First-principles data

Calculations on IrRu7 (Fmm2, no. 42) with DFT-PBEsol yield an atomic volume of 13.4 A^3/atom.
With hybrid DFT (HSE06), we obtain for Al2As7BGa4 (R3m, no. 160) (constrained to the Ga4Al2BP7 lattice) a computed VBM–CBM gap of 0.96 eV.
With hybrid DFT (HSE06), we obtain for GdS2Tl (R-3m, no. 166) a computed VBM–CBM gap of 2.12 eV.
With r2SCAN50, we obtain for Sn2PtS4Se2 (C2/m) (+0.5% biaxial strain in the (100) plane) a computed direct gap Eg,dir of 4.001 eV.
Calculations on NiAs-type AlAs (P63/mmc) (-1.2% biaxial strain in the (0001) plane) with DFT (LDA) (remark: without LO-TO splitting) yield a highest Γ-point phonon frequency of 366 cm⁻¹. As measured, unstrained AlAs (zinc blende, F-43m) has a highest zone-centre phonon of 363 cm⁻¹ (Raman).
With DFT (r2SCAN), we obtain for MgRuTe (F-43m, no. 216) a formation energy of -0.12 eV/atom.
Calculations on Cu4MoRh (F-43m, no. 216) with DFT (r2SCAN) yield a density of states within about 0.2 eV of the Fermi energy of 0.784 states/eV per atom, a free-carrier plasma energy averaged over all directions of 3.734 eV and an orientation-averaged ρλ product of 11.03 10⁻¹⁶ Ω m².
Calculations on HgMgO6Zn4 (C2, no. 5) with MACE-MPA-0 (machine-learned potential) (remark: doubtful: the cell and its end members may not have kept one structure) yield a mixing energy relative to Mg5HgO6 and Zn5HgO6 in the C2/m structure of 2.844 meV per atom.
Calculations on Br2Cl2Li2Mg (Cmmm, no. 65) with DFT (r2SCAN) yield a formation energy of -1.96 eV/atom.
With hybrid DFT (HSE06), we obtain for matlockite-type FISr (constrained to the BaFI lattice) a computed VBM–CBM gap of 5.08 eV.
With OFR2, we obtain for Be5Zn (F-43m, no. 216) an atomic volume of 9.0 A^3/atom.
With DFT (r2SCAN), we obtain for MgCdZn2O4 (I-4m2) (+3% biaxial strain in the (001) plane) a relative change in the (001) interplanar spacing of -2.643 %.
With LAK, we obtain for AlCs2H6Na (Fm-3m, no. 225) a formation energy of -0.35 eV/atom.
With DFT-PBEsol, we obtain for MgNa2Se4Sn (I-4, no. 82) an atomic volume of 28.7 A^3/atom.
Calculations on AuCuSn (F-43m, no. 216) with DFT (LDA) yield a C44 of 22.15 GPa, a Poisson's ratio (Hill) of 0.417, an isotropic aggregate VP of 3.546 km/s, a transverse wave speed cT in a polycrystalline solid of 1.339 km/s and a Debye temperature (elastic) of 172.5 K.
Calculations on CuV3 (Cmmm, no. 65) (at a pressure of 10 GPa) with DFT-PBEsol yield a lowest optical-branch frequency at the BZ center (negative for an imaginary mode) of 102.4 cm⁻¹.
With DFT-PBEsol, we obtain for GeSi3 (C2/m, no. 12) an atomic volume of 20.6 A^3/atom.
Calculations on LaPt2Y (Amm2, no. 38) (biaxially strained by -0.8% in the (001) plane) with HISS yield a computed VBM–CBM gap of 0.00 eV.
Calculations on O16Sn3Zr5 (P1, no. 1) with DFT (LDA) yield a computed VBM–CBM gap of 2.63 eV.
Calculations on K2O3Se (P-3m1, no. 164) with DFT-PBEsol yield a Γ-point frequency of the computational cell's topmost phonon branch of 812.5 cm⁻¹.
With HISS, we obtain for Ge5Si2C (P3m1) (remark: without LO-TO splitting) a highest Γ-point phonon frequency of 787 cm⁻¹.
Calculations on AlCuMg2S4 (I-4, no. 82) with hybrid DFT (HSE06) yield a computed VBM–CBM gap of 3.47 eV.
With PET-OMAD-S (machine-learned potential), we obtain for In3Ni2 (P-3m1, no. 164) a lowest optical-branch frequency at the BZ center (negative for an imaginary mode) of 108.5 cm⁻¹.
With r2SCAN+D3(BJ)-ATM, we obtain for ferroelectric LiO3Ta (R3c, no. 161) an ε∞ (isotropic average) of 4.637, a directionally averaged long-wavelength refractive index of 2.153 and a ne − no of 0.011. Measurements on LiO3Ta (R3c) find an electronic permittivity of 4.73 (single crystal, at 500 nm, in the basal plane, square of index near 500 nm, not long-wavelength limit), a refractive index of 2.176 (single crystal, n0) and a size of the birefringence of 0.002 (at 632.8 nm).
With hybrid DFT (HSE06), we obtain for Ta4W3 (P6/mmm, no. 191) a density of states within about 0.2 eV of the Fermi energy of 0.601 states/eV per atom.
Calculations on CNVW (P3m1, no. 156) with PET-OMat-S (machine-learned potential) yield a lowest optical-branch frequency at the BZ center (negative for an imaginary mode) of 229.7 cm⁻¹.
With DFT-PBEsol, we obtain for TiNbFe (Imma) an atomic volume of 14.9 A^3/atom.
With PBEsol+DMFT, we obtain for O4SiTi (I-4, no. 82) a highest long-lived on-site d-electron moment in the paramagnetic (PM) phase of 0.007 Bohr magnetons and a largest instantaneous d-electron local moment of 1.202 Bohr magnetons.
Calculations on Ir (biaxially strained by -0.8% in the (111) plane) with HSEsol yield a computed VBM–CBM gap of 0.00 eV. As measured, unstrained Ir (Fm-3m) has a band gap of 0 eV (a metal, no gap).
With DFT-PBEsol, we obtain for InN4PZn2 (Pmn21, no. 31) a computed VBM–CBM gap of 1.48 eV.
With DFT (r2SCAN), we obtain for Ag2BiBr6Na (R3, no. 146) (remark: doubtful) a reciprocal of the direction-averaged inverse hole effective mass of 1.175 mₑ.
With DFT (r2SCAN), we obtain for rutile HfO2 (biaxially strained by -1% in the (001) plane) an energy difference ΔE with respect to the unstrained lattice of 3.293 meV per atom and a half-trace of the in-plane stress tensor (compression negative) of -4.083 GPa.